compound	space group	case	method	enthalpy of formation [eV per atom]	observed
Nb8FeRh23	P4/mmm	-	DFT-PBEsol	-0.52	-
half-Heusler PtSnTi	-	-	DFT-r2SCAN	-0.94	-
GeScSe	P3̄m1, no. 164	-	r2SCAN+rVV10	-1.08	-
BeW₂	I4/mcm, no. 140	spin-unpolarized	DFT-r2SCAN	-0.10	-
Ir₃Li₅	Fmmm, no. 69	-	DFT-r2SCAN	-0.15	-
CaVSiO5	P21/c	-	DFT-HSE06	-2.96	-
Heusler MgNi₂Sb	-	-	DFT-r2SCAN	-0.20	-
AlB2-type ScB2	P6/mmm	-	DFT-r2SCAN	-0.91	formation enthalpy -307 kJ/mol (298 K, solute-solvent drop calorimetry)
Bi₂Cs₃Tl	Ibam, no. 72	-	r2SCAN+rVV10	-0.45	-
SSc₅Se₄	R3̄m, no. 166	-	DFT-r2SCAN	-1.86	-
NdCrO₄ (neodymium chromate(V))	I4₁/amd, no. 141	-	r2SCAN+U	-2.75	-
Zn7NiHf8F48	R-3	-	PBE0	-3.43	-
Al₈BiIn₇O₃₂Zn₈	C2/m, no. 12	-	r2SCANh	-2.23	-
Sc4S3	Cmmm	-	DFT-r2SCAN	-1.81	-
Ge₂O₄₈OsSi₂₁	C2, no. 5	-	DFT-r2SCAN	-2.78	-
GaN₅O₁₄	I4̄, no. 82	-	r2SCAN+rVV10	-0.46	-
SC16 gallium(III) arsenide	-	-	DFT-r2SCAN	-0.29	GaAs (F-43m): formation enthalpy -71 kJ/mol (298 K)
Li2CdGeO4	Pmn21	-	DFT-HSE06	-1.83	-
Mo₃Nb₈O₃₂Os	P1, no. 1	-	DFT-r2SCAN	-2.47	-
AgAl₃As₂Te₂	P4̄m2, no. 115	-	DFT-HSE06	-0.53	-
As₇CrIn₂₄Te₂₄	Cm, no. 8	-	r2SCAN+rVV10	-0.34	-
Ir₃Ni	I4/mmm, no. 139	-	DFT-r2SCAN	0.01	-
NaLi2CrO4	I-42m	-	r2SCAN+U	-2.10	-
Y3RuCu2	P4/mmm	-	DFT-r2SCAN	-0.29	-
Ag₄Al₂Zn₃	P1̄, no. 2	-	DFT-r2SCAN	-0.04	-
GdI₆Tl₃	P2₁/c, no. 14	-	DFT-r2SCAN	-1.10	-
C11b PdTi₂	-	-	DFT-r2SCAN	-0.45	-
GaZr	I4₁/amd, no. 141	-	DFT-r2SCAN	-0.72	-
B₃BeTaW₃	Pmm2, no. 25	-	DFT-r2SCAN	-0.50	-
CHfNZr	R3m, no. 160	-	DFT-r2SCAN	-1.55	-
2H-silver cobalt oxide	P6₃/mmc, no. 194	-	r2SCAN+U+rVV10	-0.93	-
Nd₂O₆PtZn	P2₁/c, no. 14	-	DFT-r2SCAN	-2.42	-